{"formula": "tetragonal lead(II) titanate", "xc": "r²SCAN", "calculated smallest direct gap [eV]": 2.711}
{"formula": "vacancy-ordered double perovskite cesium chlorostannate", "case": "+1% biaxial strain in the (001) plane", "xc": "r²SCAN", "calculated smallest direct gap [eV]": 3.200, "measured": "unstrained Cs2SnCl6 (vacancy-ordered double perovskite, Fm-3m): band gap 3.9 eV"}
{"formula": "cubic BAs", "sg": "F-43m", "case": "+3% biaxial strain in the (001) plane, other dimensions held", "xc": "GW (G0W0 from PBE)", "calculated smallest direct gap [eV]": 3.701, "measured": "unstrained BAs (F-43m): smallest direct gap 4.12 eV (298 K, ellipsometry)"}
{"formula": "cadmium(II) telluride", "xc": "r²SCAN+D4", "calculated smallest direct gap [eV]": 1.198, "measured": "band gap 1.45 eV (bulk)"}
{"formula": "6H-carborundum", "case": "+0.8% uniaxial strain along [0001]", "xc": "GFN1-xTB (tight binding)", "calculated smallest direct gap [eV]": 2.950, "measured": "unstrained SiC (3C, F-43m): smallest direct gap 6.0 eV (298 K)"}
{"formula": "ordered CdSe₀.₅Te₀.₅", "sg": "P4̄m2, No. 115", "xc": "GW (G0W0 from PBEsol)", "calculated smallest direct gap [eV]": 1.026}
{"formula": "rutile germanium(IV) oxide", "xc": "GGA-PBE", "calculated smallest direct gap [eV]": 1.128, "measured": "band gap 4.68 eV (rutile)"}
{"formula": "Ga₂AlPSb₂", "sg": "I4̄m2, No. 119", "xc": "GGA-PBEsol", "calculated smallest direct gap [eV]": 0.513}
{"formula": "indium monophosphide", "xc": "GW (G0W0 from PBE)", "calculated smallest direct gap [eV]": 1.288, "measured": "band gap 1.34 eV (298 K)"}
{"formula": "ordered Sc₀.₅Al₀.₅N", "sg": "R3̄m, No. 166", "case": "-1.6% biaxial strain in the (0001) plane", "xc": "LAK", "calculated smallest direct gap [eV]": 3.265}
{"formula": "ordered Ge₀.₂₅Si₀.₇₅", "sg": "P3m1, No. 156", "xc": "AM05", "calculated smallest direct gap [eV]": 0.631}
{"formula": "γ-CuI", "sg": "F-43m", "xc": "PBEsol0", "calculated smallest direct gap [eV]": 2.748, "measured": "band gap 3.1 eV (zincblende)"}
{"formula": "NaCl-type calcium monotelluride", "case": "+2% biaxial strain in the (001) plane", "xc": "GW (G0W0 from PBE)", "calculated smallest direct gap [eV]": 3.981}
{"formula": "calcium diiodide", "sg": "Pnnm, No. 58", "xc": "GGA-PBEsol", "calculated smallest direct gap [eV]": 3.334}
{"formula": "gallium monoarsenide", "case": "-1.2% uniaxial strain along [110]", "xc": "LDA", "calculated smallest direct gap [eV]": 0.400, "measured": "unstrained GaAs (zincblende, F-43m): band gap 1.4 eV"}
{"formula": "Al3PSb2", "sg": "I-4m2", "xc": "GGA-PBEsol", "calculated smallest direct gap [eV]": 0.791}
{"formula": "KCdP", "sg": "P4/nmm, No. 129", "xc": "WC", "calculated smallest direct gap [eV]": 0.599}
{"formula": "zinc silicon nitride", "sg": "P3m1, No. 156", "case": "+1% biaxial strain in the (10-10) plane", "xc": "GLLB-SC", "calculated smallest direct gap [eV]": 1.794}
{"formula": "magnesium dicarbide", "sg": "I4/mmm, No. 139", "xc": "GGA-PBEsol", "calculated smallest direct gap [eV]": 3.297}
{"formula": "CaCdC₂O₆", "sg": "R3̄, No. 148", "xc": "r²SCAN", "calculated smallest direct gap [eV]": 5.054}
{"formula": "c-boron monophosphide", "case": "-1.2% uniaxial strain along [111]", "xc": "GGA-PBE", "calculated smallest direct gap [eV]": 3.262, "measured": "BP (F-43m): smallest direct gap 4.25 eV (film, photo- and electroreflectance)"}
{"formula": "gallium monophosphide", "case": "+1.6% biaxial strain in the (001) plane", "xc": "GW (G0W0 from LDA)", "calculated smallest direct gap [eV]": 2.396, "measured": "unstrained GaP (F-43m): smallest direct gap 2.78 eV (298 K, at zone centre)"}
{"formula": "wurtzite cadmium monosulfide", "xc": "GGA-PBE", "calculated smallest direct gap [eV]": 1.242, "measured": "band gap 2.4 eV (bulk)"}
{"formula": "Cu2O", "sg": "Pn-3m", "case": "at 12 GPa", "xc": "rSCAN", "calculated smallest direct gap [eV]": 0.961, "measured": "Cu2O (Pn-3m) at ambient pressure: band gap 2.02 eV"}